Computed values

antimony(III) selenide (space group Pnma), freestanding sheet, 2-layer by LDA → ionization energy 5.04 eV; vs experiment: Sb2Se3 (orthorhombic, Pbnm setting, Pnma): ionisation energy = 5.13 eV ((100) face, XPS valence band edge and secondary electron cut-off)
hafnium dioxide (space group P42/nmc) by AM05 → calculated widest gap near the Fermi level 4.552 eV, calculated gap between filled and empty levels 4.552 eV; vs experiment: HfO2 (phase not stated): band gap = 6.0 eV (gate dielectric)
Ga3AlP3As (space group R3m), neutral Ga-site vacancy (site 2 of 3), 32-atom cell, μi = μi(pure element) by PBEsol → defect formation energy 3.24 eV
Ga4AsPSb2 (space group Pm), Se substituting for P, 1 in 4 by MACE-MPA-0+D3(BJ) (machine-learned potential) → substitution energy -0.08 eV
TiVSiGe (space group Pm), Ge-site Zn, biaxially strained by -0.8% in the ordered crystal's own (010) plane, 1 out of 6 by PET-OMAD-S (machine-learned potential) → substitution energy 0.27 eV
Nb3B2 (space group P4/mbm), (100) surface, 12.3 Å film by PBEsol → density of states within about 0.2 eV of the Fermi level 0.512 states/eV per atom
TbYAl8 (space group Imm2) by PET-OMat-S (machine-learned potential) → bulk modulus 75 GPa
zinc blende SiGe, (110) face, 7.9 Å thick hydrogen-passivated film by PBE → ionization energy 4.60 eV
Zr2TiN3 (space group I4/mmm), neutral Ti-site vacancy, 30-atom cell, μi = μi(pure element) by PBE → defect formation energy 1.98 eV
In4PAs3 (space group R3m), neutral In-site vacancy (site 3 of 4), 32 atoms/cell by r2SCAN → mean outward shift of the defect site's first shell of neighbours -0.133 Å, largest shift of a host atom 0.370 Å
InGaSSe (space group P3m1), neutral Se-on-S antisite (site 4 of 4), 48-atom cell, μi = μi(pure element) by r2SCAN+rVV10 (remark: doubtful: it includes the strain energy of another functional's geometry) → defect formation energy 0.11 eV
pyrochlore yttrium ruthenate, neutral O-site vacancy (next to 4 Y), 44 atoms/cell by PBE (remark: doubtful) → density of states within about 0.4 eV of the Fermi level 0.545 states/eV per atom, spin polarisation near the Fermi level -4.15 %, net spin moment of the cell 0.553 μB, largest spin moment on one atom 1.187 μB